Calculated properties

At the DFT-HSE06 level, α-quartz silica shows a computed band gap of 7.70 eV. Measurements on it find a band gap of 9.0 eV (quartz, approximate). According to LDA (VWN), the (001) surface plane of rock-salt barium selenide (slab thickness = 13.1 Å) has a computed band gap of 1.79 eV. When bulk BaSe (NaCl type, Fm-3m) is measured, the band gap is 3.42 eV (single crystal, 2 K, indirect, X conduction band to Γ valence band). At the DFT-PBE level, Mn₂PtNi (I4/mmm, no. 139) (remark: not the ground state) shows a computed band gap of 0.00 eV. At the MS2 level, the (110) surface of zinc-blende AlAs (F-43m) (8.0 Å film) shows a computed band gap of 1.51 eV. Experimentally, bulk AlAs (F-43m) has a band gap of 2.16 eV. At the optB88-vdW level, a (110) film of TaC (about 8 Å thick, with Ti for the outermost Ta) shows a computed band gap of 0.00 eV. According to DFT-PBE, the (010) surface plane of Zn₂MgO₃ (Imm2, no. 44) (slab thickness = 9.8 Å) has a computed band gap of 1.74 eV. Measurements on Zn2MgO3 (alloy, P63mc) find a band gap of 3.99 eV (film, optical transmission). At the SCAN level, SnTi₂GeO₈ (P-1, no. 2) shows a computed band gap of 2.07 eV. According to HSE06@PBE, a nanosheet of GaBiCS (R3m, no. 160) (2 layers thick) has a computed band gap of 1.02 eV. At the PBE0@PBE level, the (010) surface plane of SnHfS₄ (Pc, no. 7) (slab thickness = 6.3 Å) shows a computed band gap of 2.30 eV. At the PBE+D3 level, β-lead(II) oxide shows a computed band gap of 1.88 eV. As measured, it has a band gap of 2.8 eV (massicot (β), approximate value). According to DFT-r2SCAN, the (100) surface of Sc2In2AlN5 (C2/m) (18.3 Å film) has a computed band gap of 0.00 eV. At the r2SCAN+D3(BJ) level, a nanosheet of BeSiCS shows a computed band gap of 0.71 eV. According to DFT-PBE, the (11-20) surface plane of GaAuSTe (R3m, no. 160) (slab thickness = 8.5 Å) has a computed band gap of 1.13 eV. At the DFT-r2SCAN level, the (110) surface plane of Bi₂La (Cmce, no. 64) (slab thickness = 4.6 Å) shows a computed band gap of 0.00 eV. At the DFT-r2SCAN level, a nanosheet of GeBiAsSe₄ shows a computed band gap of 0.19 eV. According to DFT-r2SCAN, Ga₄InAs₅ (R3m, no. 160) has a computed band gap of 0.46 eV. Experimentally, Ga0.8In0.2As (alloy, F-43m) has a band gap of 1.13 eV (film, 300 K, direct, epitaxial single crystal on (100) GaAs, n = 1e17 to 1e18 cm-3, electroreflectance). According to DFT-PBEsol, HfNa₈O₆ (R-3, no. 148) has a computed band gap of 2.59 eV. At the BLYP level, the (10-10) surface plane of cinnabar-type mercury telluride (slab thickness = 17.8 Å) shows a computed band gap of 0.76 eV. Experiment gives bulk HgTe (zincblende, F-43m) a band gap of 0.0 eV (298 K, zero-gap, direct). According to DFT-PBEsol, BN (boron nitride) (P-6m2, no. 187) has a computed band gap of 4.24 eV. Measurements on it find an optical gap of 6.04 eV (deep-UV cryogenic micro-photoluminescence of the exciton). According to DFT (LDA), the (11-20) surface plane of TiHfC (R3m, no. 160) (slab thickness = 6.3 Å) has a computed band gap of 0.00 eV. According to HSE06@PBE, the (110) surface plane of TaRhO₄ (I4₁md, no. 109) (slab thickness = 9.5 Å) has a computed band gap of 2.18 eV. According to DFT-PBEsol, GaIn₃P₄ (Amm2, no. 38) has a computed band gap of 0.54 eV. Measurements on In0.75Ga0.25P (P63mc) find a band gap of 1.6 eV (nanostructure, 10 K, photoluminescence assigned to band-to-band emission). According to DFT-PBEsol, the (010) surface plane of Ga₅As₄Sb (Cm, no. 8) (slab thickness = 4.1 Å) has a computed band gap of 1.36 eV. According to HSE06@PBE, the (110) surface plane of GaP (gallium phosphide) (slab thickness = 11.5 Å) has a computed band gap of 1.75 eV. In the lab, bulk GaP (F-43m) shows a band gap of 2.24 eV (300 K). According to HSE06@PBE, a sheet of SnGeSb4Te8 (P2/m) (1 layer) has a computed band gap of 0.87 eV. According to DFT-r2SCAN, NbLa₃O₇ (Cmcm, no. 63) has a computed band gap of 3.33 eV. In experiments on NbLa3O7 (phase not stated), the band gap is 3.9 eV (powder). According to DFT-HSE06, the (100) surface plane of LiSbTe₂ (P-42₁m, no. 113) (slab thickness = 3.7 Å) has a computed band gap of 0.00 eV. According to PBE+D3(BJ), a nanosheet of AlAuSe₂ (Pmn2₁, no. 31) (4 layers thick) has a computed band gap of 0.42 eV. According to HSE06@PBE, a nanosheet of PbBrI (R3m, no. 160) (layer number N = 1) has a computed band gap of 3.49 eV. At the HSE06@PBE level, a sheet of PAsO4 (Pnma) (1 layer) shows a computed band gap of 6.37 eV. At the revPBE+D3(BJ) level, the (001) surface plane of CsSrBr₃ (cesium strontium bromide) (Pnma, no. 62) (slab thickness = 8.1 Å) shows a computed band gap of 4.29 eV. According to PBE0, ScPO₄ (scandium phosphate) (I-4, no. 82) has a computed band gap of 7.46 eV. Measurements on ScPO4 (I41/amd) find an optical gap of 7.0 eV (single crystal, excitonic).